Simulation summary

We ran PBE on orthorhombic CaZn3Te4 (Amm2) (remark: without LO-TO splitting) and found that its highest phonon wavenumber at q = 0 (without LO–TO splitting) is 223 cm⁻¹.
We ran PBEsol on wurtzite GaN (P63mc) (remark: without LO-TO splitting) and found that its highest phonon wavenumber at q = 0 (without LO–TO splitting) is 677 cm⁻¹. Measurements on it find a highest zone-centre phonon of 692 cm⁻¹ (300 K, inelastic x-ray scattering).
When AlP (F-43m) (on the lattice of AlAs) is calculated with PBE+D3(BJ) (remark: without LO-TO splitting), the highest phonon wavenumber at q = 0 (without LO–TO splitting) is 386 cm⁻¹. Measurements on unstrained AlP (F-43m) find a zone-centre TO phonon of 54.3 meV.
We ran PBEsol on orthorhombic Al4SbAs3 (Pmm2) (remark: without LO-TO splitting) and found that its highest phonon wavenumber at q = 0 (without LO–TO splitting) is 370 cm⁻¹.
When rock-salt LaSb (Fm-3m) (+1% biaxial strain in the (001) plane) is calculated with PBEsol (remark: without LO-TO splitting), the highest phonon wavenumber at q = 0 (without LO–TO splitting) is 135 cm⁻¹.
We ran SevenNet-l3i5 (machine-learned potential) on Sr2TiPbO6 (P4/mmm) (remark: without LO-TO splitting) and found that its highest phonon wavenumber at q = 0 (without LO–TO splitting) is 704 cm⁻¹.
We ran PET-OMAD-S (machine-learned potential) on orthorhombic K2CuAs (Cmcm) (-2.25% biaxial strain in the (001) plane) (remark: without LO-TO splitting) and found that its highest phonon wavenumber at q = 0 (without LO–TO splitting) is 281 cm⁻¹.
When fluorite-type CoSi2 (Fm-3m) (+1.5% biaxial strain in the (001) plane) is calculated with PBEsol (remark: without LO-TO splitting), the highest phonon wavenumber at q = 0 (without LO–TO splitting) is 358 cm⁻¹.
We ran PET-OMat-S (machine-learned potential) on tetragonal PtNi3AuZn3 (P-4m2) (remark: without LO-TO splitting) and found that its highest phonon wavenumber at q = 0 (without LO–TO splitting) is 219 cm⁻¹.
When monoclinic SiCO4 (Cc) is calculated with SevenNet-l3i5 (machine-learned potential) (remark: without LO-TO splitting), the highest phonon wavenumber at q = 0 (without LO–TO splitting) is 1246 cm⁻¹.
When omega-phase Ti is calculated with PBE (remark: without LO-TO splitting), the highest phonon wavenumber at q = 0 (without LO–TO splitting) is 218 cm⁻¹.
When tetragonal Ca2HfRuO6 (P4/mmm) is calculated with SevenNet-0 (machine-learned potential) (remark: without LO-TO splitting), the highest phonon wavenumber at q = 0 (without LO–TO splitting) is 759 cm⁻¹.